Calculated properties

When orthorhombic TiTe5 (Cmcm) is calculated with rev-vdW-DF2, the volume is 31.5 A^3/atom.
When triclinic SrLaEuNbO6 (P-1) is calculated with r2SCAN meta-GGA, the volume is 14.9 A^3/atom.
When trigonal Pd25Ge9 (P-3) is calculated with r2SCAN+rVV10, the volume is 14.7 A^3/atom.
We ran r2SCAN+rVV10 on rhombohedral Cs3Ag3As2 (R-3m) and found that its volume is 32.1 A^3/atom.
We ran r2SCAN meta-GGA on Co5Ru3 (Cmmm) and found that its volume is 12.2 A^3/atom.
When hexagonal Nb3VS6 (P6322) is calculated with r2SCAN meta-GGA, the volume is 17.8 A^3/atom.
When Ca3Pt2Bi3 (Cmcm) is calculated with r2SCAN+rVV10, the volume is 25.8 A^3/atom.
We ran HSE06 hybrid DFT on c-boron phosphide and found that its volume is 11.6 A^3/atom. Measurements on BP (F-43m) find a volume of 11.77 Å³/atom (diffraction).
We ran r2SCAN meta-GGA on orthorhombic Pd4InGe (Pmc21) and found that its volume is 15.8 A^3/atom.
We ran HSE06 hybrid DFT on MgTeO4 (P21/c) and found that its volume is 11.1 A^3/atom.
When monoclinic Cu2NiO2 (C2/c) is calculated with r2SCAN+U, the volume is 12.5 A^3/atom.
When monoclinic NdFeGe2 (P21/m) is calculated with r2SCAN meta-GGA, the volume is 19.3 A^3/atom.